First-principles data

At the r2SCAN meta-GGA level, N3Sc2Ti (C2/m) shows a volume of 10.6 Å^3/atom. At the r2SCAN+rVV10 level, Mo2Te3Se (P3m1) shows a volume of 24.3 Å^3/atom. At the r2SCAN0 level, NaSrAs3O9·3H2O (P-1) shows a volume of 12.1 Å^3/atom. According to r2SCAN+rVV10, SSeSn2 (P2_1/m) has a volume of 25.9 Å^3/atom. At the r2SCAN meta-GGA level, O2Ti5 (C2/c) shows a volume of 12.9 Å^3/atom. At the r2SCAN meta-GGA level, SrCuZn3 (Cmcm) shows a volume of 19.4 Å^3/atom. According to r2SCAN+rVV10, chalcopyrite P2SnZn has a volume of 22.4 Å^3/atom. As measured, CaAl2Ge2 (P-3m1) has a volume of 21.68 Å³/atom (293 K, diffraction). According to r2SCAN meta-GGA, CaAl2Ge2 (P-3m1) has a volume of 21.5 Å^3/atom. According to r2SCAN+rVV10, Ba2Cs2O3 (P2_1/c) has a volume of 27.0 Å^3/atom. At the HSE06 hybrid DFT level, Ga2LiO8V3 (R-3m) shows a volume of 10.1 Å^3/atom. As measured, NaNiO2 (C2/m) has a volume of 9.98 Å³/atom (diffraction). At the HSE06 hybrid DFT level, monoclinic NaNiO2 shows a volume of 9.8 Å^3/atom. At the r2SCAN meta-GGA level, BaCuRh2 (R-3m) shows a volume of 18.8 Å^3/atom. Experiment gives CoO3Ti (R-3) a volume of 10.31 Å³/atom (diffraction). According to r2SCAN+U, CoO3Ti (R-3) has a volume of 10.3 Å^3/atom. According to r2SCAN meta-GGA, CuNi9V2 (P4/mmm) has a volume of 10.8 Å^3/atom. In the lab, Bi4S3 (R-3m) shows a volume of 27.83 Å³/atom (diffraction). At the r2SCAN+rVV10 level, ikunolite (Bi4S3) (R-3m) shows a volume of 28.5 Å^3/atom. As measured, CN2Zn (I-42d) has a volume of 13.16 Å³/atom (293 K, diffraction). At the HSE06 hybrid DFT level, CN2Zn (I-42d) shows a volume of 13.4 Å^3/atom. At the r2SCAN+rVV10 level, Ga4O12Pb3 (P-1) shows a volume of 11.4 Å^3/atom. At the r2SCAN meta-GGA level, AlCoLu (Amm2) shows a volume of 16.7 Å^3/atom. At the r2SCAN meta-GGA level, Ca4O5Sr (R-3m) shows a volume of 14.4 Å^3/atom. At the GGA-PBEsol level, Ga3Pd2Pr (P6/mmm) shows a volume of 17.7 Å^3/atom. According to r2SCAN meta-GGA, S3Zr2 (P2_1/m) has a volume of 20.6 Å^3/atom. At the r2SCAN meta-GGA level, Mn2NbS6 (C2/m) shows a volume of 19.9 Å^3/atom. At the r2SCAN meta-GGA level, NaRh2Sm2 (Immm) shows a volume of 22.3 Å^3/atom. At the r2SCAN meta-GGA level, CoO4Te (P2_1/c) shows a volume of 11.1 Å^3/atom.